DFT results

Q: What does rVV10 give for DyGeTe3 in P-31m?
A: The atomic volume is 34.2 Å3/atom.

Q: What does LAK give for Bi2 K1 Mg2 Rb1 in P4mm, no. 99 (remark: doubtful)?
A: The directionally averaged hole effective mass (harmonic mean) is 0.422 mₑ.

Task: estimate the DFT (r2SCAN) result for SrAlGaSe4 in Ama2.
Answer: static dielectric constant ε_0 9.3

Q: What does CAM-B3LYP give for Mg2 Se7 Zn5 in R3m, no. 160?
A: The calculated energy band gap is 5.12 eV.

Q: What does DFT (PBEsol) give for TaNbPt4Al6 in I4/mmm (remark: without LO-TO splitting)?
A: The highest-frequency Γ mode without LO–TO splitting is 344 1/cm.

Q: What does DFT (PBEsol) give for F6 Li1 Rb1 Zr1 in P312, no. 149?
A: The enthalpy of formation is -3.41 eV per atom.

Task: estimate the rev-vdW-DF2 result for scheelite-type YVO4 in I4_1/a, no. 88 (biaxially strained by -1% in the (100) plane).
Answer: atomic volume 11.8 Å3/atom
In experiments on unstrained YVO4 (I41/amd), the volume is 13.28 Å³/atom (diffraction).

Task: estimate the DFT (r2SCAN) result for NaLi2Bi in R3m.
Answer: enthalpy of formation -0.55 eV per atom

Task: estimate the hybrid DFT (HSE06) result for Ac4 N2 O2 Se1 in C2/m, no. 12.
Answer: m_e* 0.47 mₑ

Task: estimate the MACE-MPA-0 (machine-learned potential) result for Cs1 Li1 Na1 S4 Ta1 in I-4, no. 82 (under 4 GPa pressure).
Answer: atomic volume 25.1 Å3/atom

Task: estimate the SevenNet-0+D3(BJ) (machine-learned potential) result for Li1 Se1 Te1 Y1 in R3m, no. 160.
Answer: enthalpy of formation -1.55 eV per atom

Task: estimate the MS-PBEl result for Cd2 La1 Pt2 in I4/mmm, no. 139.
Answer: calculated energy band gap 0.00 eV

Task: estimate the MACE-MPA-0+D3(BJ) (machine-learned potential) result for ordered Mg0.25Zn0.75Te in R3m, no. 160.
Answer: atomic volume 29.8 Å3/atom

Task: estimate the DFT (LDA) result for PdInSn in P42/mmc.
Answer: calculated energy band gap 0.00 eV

Task: estimate the OFR2 result for Ni1 Si1 Y1 in P4/nmm, no. 129.
Answer: atomic volume 17.4 Å3/atom

Q: What does DFT (LDA) give for HfPtSi in F-43m?
A: The m_e* is 1.04 mₑ.

Q: What does r2SCAN+SOC give for Au1 Cu5 In2 in I4/mmm, no. 139?
A: The electronic density of states near the Fermi level (within about 0.2 eV) is 0.273 states/eV per atom.

Q: What does rev-vdW-DF2 give for hexagonal FeGe (-3.6% [1-100] uniaxial strain, lateral dimensions fixed)?
A: The electronic density of states near the Fermi level (within about 0.2 eV) is 0.790 states/eV per atom, the spin polarization P close to the Fermi level is -53.49 % and the largest local magnetic moment (spin contribution) is 1.553 μB.
Measurements on unstrained FeGe (hexagonal, P6/mmm) find an ordered moment of 1.7 μB (for Fe, neutron diffraction).

Task: estimate the r2SCAN50 result for Ga2Al2BAs5 in R3m (+1.5% biaxial strain in the (10-10) plane, other dimensions held).
Answer: calculated lowest direct bandgap 2.955 eV, energy difference ΔE with respect to the unstrained lattice 6.512 meV atom⁻¹ and average in-plane normal stress (+ tensile, − compressive) 3.286 GPa

Task: estimate the DFT (r2SCAN) result for Ga1 Sc4 Zn3 in R-3m, no. 166.
Answer: electrical resistivity at 300 K 26.2 μΩ cm

Q: What does DFT (PBEsol) give for Ag1 Li1 Se3 Si1 Te1 Zn1 in P1, no. 1?
A: The lowest optical-branch frequency at the BZ center (negative for an imaginary mode) is 44.35 1/cm.

Task: estimate the r2SCAN+rVV10 result for Al4AsS3 in I4/mmm.
Answer: atomic volume 17.2 Å3/atom

Task: estimate the rev-vdW-DF2 result for Ge1 S1 Sn1 Te1 in Pm, no. 6 (biaxially strained by +1% in the (100) plane).
Answer: energy difference ΔE with respect to the unstrained lattice 0.957 meV atom⁻¹ and average in-plane normal stress (+ tensile, − compressive) 0.505 GPa

Q: What does DFT (PBEsol) give for ScAgSe2 in P-421m (remark: doubtful)?
A: The average high-frequency dielectric constant is 12.73 and the directionally averaged long-wavelength refractive index is 3.568.